DFT results

We ran PBE on BAlPSb (space group #25) and found that its lattice parameter b is 3.851 angstrom, its c is 5.690 angstrom, its density is 4.074 g/cm^3 and its mean distance to the closest neighbouring atom is 2.206 angstrom.
We ran r2SCAN+rVV10 on GaB3N4 (space group Imm2) (at 3 GPa) (remark: doubtful: two programs disagree under rev-vdW-DF2) and found that its lattice parameter b is 12.42 angstrom.
We ran PBE on VNb2TaO8 (space group #10) (remark: doubtful) and found that its lattice parameter b is 2.997 angstrom.
In experiments on ZnSO4 (Pnma), a = 8.58, b = 6.73, c = 4.77 Å (diffraction, on the paper's own axes). When zinkosite (ZnSO4) (under uniaxial strain of -1.6% in the [010] direction) is calculated with PBEsol, the lattice parameter b is 6.571 angstrom, the mean distance to the closest neighbouring atom is 1.567 angstrom, the shortest center-to-vertex distance in the S coordination polyhedron is 1.473 angstrom and the maximum first-shell S–neighbour separation r_max is 1.517 angstrom.
When Ge2STe (space group #8) (under uniaxial strain of +2.4% in the [100] direction) is calculated with PBE, the lattice parameter b is 4.023 angstrom, the c is 6.857 angstrom, the density is 5.021 g/cm^3, the mean distance to the closest neighbouring atom is 2.590 angstrom, the shortest center-to-vertex distance in the Ge coordination polyhedron is 2.485 angstrom and the average lateral strain is -0.361 %.
When CuGaAsCl (space group I212121) is calculated with PBE (remark: doubtful), the lattice parameter b is 5.955 angstrom.
When CdCuO2 (space group #11) is calculated with PBEsol (remark: doubtful), the lattice parameter b is 3.976 angstrom and the c is 7.094 angstrom.
We ran PBEsol on MnCoGeSi (space group #4) (remark: doubtful) and found that its lattice parameter b is 4.510 angstrom, its shortest center-to-vertex distance in the Mn coordination polyhedron is 2.313 angstrom and its maximum first-shell Mn–neighbour separation r_max is 2.854 angstrom.